r2SCAN+U predicts that K4Ni3O6 (P1) has a ρ_calc of 3.37 g/cm3 and a formation energy with respect to competing phases of 1 meV/atom. r2SCAN+U predicts that Mg3MnO4 (I4/mmm) has a largest atom-resolved magnetic moment of 4.16 μ_B, a magnetization of 0.00 T and a ferromagnetic stabilization energy relative to the lowest competing magnetic order of -48 meV per magnetic atom. rev-vdW-DF2 gives alpha-NaFeO2-type SrHfN2 (R-3m) a net spin moment of 0.00 μB per atom. r2SCAN gives Ca2PtIrO6 (C2/m) a ρ_calc of 8.23 g/cm3, a formation energy with respect to competing phases of 5 meV/atom and an atomization energy per atom of 5.23 eV/atom. PBEsol gives the Hf2RuAl3 (21-30) surface (P6_3/mmc) an electron work function of 4.07 eV. r2SCAN gives HfTi5C4 (C2/m) a V/N of 12.7 A^3/atom. r2SCAN, from the optical spectrum gives Fe2Ni3 (C2/m) a ħω_p (Drude) of 6.36 eV. r2SCAN predicts that Fe13Pt3 (Pm-3m) has a net spin moment of 2.44 μB per atom. r2SCAN+U predicts that Ba2MnTiO6 (Fm-3m) has a largest atom-resolved magnetic moment of 2.64 μ_B, a magnetization of 0.00 T and a ferromagnetic stabilization energy relative to the lowest competing magnetic order of -14 meV per magnetic atom. r2SCAN predicts that β-MoGe2 (I4/mmm) has a V/N of 15.0 A^3/atom. Experiment gives MoGe2 (Pnma) a volume of 15.65 Å³/atom (diffraction). r2SCAN predicts that the VCoB3 (151) surface (Cmcm) (no spin) has a surface energy σ of 2.74 J/m². PBEsol predicts that perovskite CaNbO3 has a G of 79 GPa and a Young's modulus of 207 GPa. r2SCAN+rVV10, without spin-orbit coupling, over all directions predicts that MgCdBr4 (R-3m) has a me* of 0.37 m₀. r2SCAN+U predicts that Cu2Ti3V(PO4)6 (P1) has a ρ_calc of 3.33 g/cm3, a formation energy with respect to competing phases of 11 meV/atom and a D(EF) of 0.23 per eV per atom. r2SCAN+U predicts that wolframite-type manganese molybdate (P2/c) (remark: without scattering by spins) has a κph,a (300 K, r2SCAN+U BTE) of 4.49 W/m·K, a lattice contribution to the thermal conductivity along b at 300 K (Peierls–Boltzmann equation, r2SCAN with a Hubbard U correction) of 2.73 W/m·K, a κL along c at 300 K (r2SCAN+U, phonon BTE) of 7.07 W/m·K, a r2SCAN+U Boltzmann-transport lattice thermal conductivity κl along the highest-κ direction at 300 K of 7.14 W/m·K and an average κL at 300 K without isotope scattering (r2SCAN+U, phonon BTE) of 4.80 W/m·K. Meep, on r2SCAN+rVV10 predicts that InAs2Se6 (C2/c) has a WGP ER (λ = 365 nm) of 21.1 dB and a wire-grid transmittance T at λ = 365 nm of 67 %. r2SCAN+U gives MnFe3O5 (Cmcm) a maximum zone-center phonon frequency without the nonanalytic correction of 634 cm⁻¹, a strength of the most intense infrared absorption line normalised to the summed strength of all lines of 23 %, an IIR of the most intense line of 1780 km/mol per formula unit, a volume-normalised total infrared band strength of 85.60 km/mol per Å³ and a frequency of the most intense IR-active mode of 299 cm⁻¹. r2SCAN gives SrRh3As2 (Imma) a calculated energy band gap of 0.00 eV. r2SCAN gives Lu3SeS2 (P-3m1) a B0 of 103 GPa. r2SCAN gives Zr3Ga3C (Fd-3m) a ρ_calc of 7.02 g/cm3, a formation energy with respect to competing phases of 131 meV/atom, an atomization energy per atom of 5.39 eV/atom and a D(EF) of 0.50 per eV per atom. r2SCAN+rVV10 gives Ba2Ti5O9 (P4/mmm) (remark: the magnetic order is undecided) a net spin moment of 0.02 μB per atom. r2SCAN with the coupling to phonons predicts that Sc4AsS3 (I4/mmm) has an electronic heat capacity coefficient γel (r2SCAN functional) of 13.16 mJ/(mol K²). r2SCAN gives La3IrO7 (Cmcm) a formation energy of -2.86 eV/atom. r2SCAN predicts that Mn12Ru17 (I-43m) has a G of 75 GPa and a Young's modulus of 199 GPa. an optimally tuned hybrid with spin-orbit coupling predicts that chalcopyrite ZnSiP2 (I-42d) has a calculated energy band gap of 2.08 eV. Measurements on it find a band gap of 2.07 eV (experimental pseudodirect gap quoted from Landolt-Börnstein). r2SCAN predicts that Hg2GeSe4 (I-42m) has a BTE-calculated LTC along the a axis at 300 K using r2SCAN of 0.71 W/m·K, a b-axis κl at T = 300 K obtained by solving the BTE with the r²SCAN functional of 0.71 W/m·K, a κph ∥ c (300 K, BTE, r2SCAN) of 0.78 W/m·K, a phonon mean free path at 50% cumulative lattice thermal conductivity at 300 K (BTE, r2SCAN) of 44.2 nm, an isotropic average of the lattice thermal conductivity tensor at 300 K without isotopic disorder (phonon Boltzmann equation, r2SCAN meta-GGA) of 0.74 W/m·K and a four-phonon contribution to the total scattering rate of heat-carrying phonons at 300 K (BTE, r2SCAN) of 27.2 %. r2SCAN gives Li2CuCoO4 (Imma) a largest atom-resolved magnetic moment of 0.96 μ_B, a magnetization of 0.00 T and a ferromagnetic stabilization energy relative to the lowest competing magnetic order of -21 meV per magnetic atom. r2SCAN+U predicts that Zn2V4O9 (P-1) has a V/N of 10.1 A^3/atom. r2SCAN predicts that MnP-type palladium monogermanide has a root-mean-square Fermi speed ⟨v_F²⟩^(1/2) of 8.03 10⁵ m/s, an a-axis plasma frequency of 5.36 eV, a b-axis plasma frequency of 5.32 eV and a plasma energy along the c direction of 4.68 eV. r2SCAN predicts that La3IrSn (Pnma) has a formation energy of -0.86 eV/atom. Boltzmann equation in r2SCAN predicts that spinel MnCr2S4 (Fd-3m) (temperature: 300) (remark: without scattering by spins) has a directionally averaged lattice contribution to the thermal conductivity at 300 K (DFT, r2SCAN) of 18.24 W/m·K, a lowest directional κL at 300 K (r2SCAN, phonon BTE) of 18.24 W/m·K and an anisotropy factor κ_lat(max)/κ_lat(min) at T = 300 K from the BTE with the r2SCAN meta-GGA of 1.00. r2SCAN+rVV10 gives Ba2Mg2Sb3 (C2/m) a r2SCAN Boltzmann-transport lattice thermal conductivity κl along the best-conducting direction at 300 K of 2.90 W/m·K.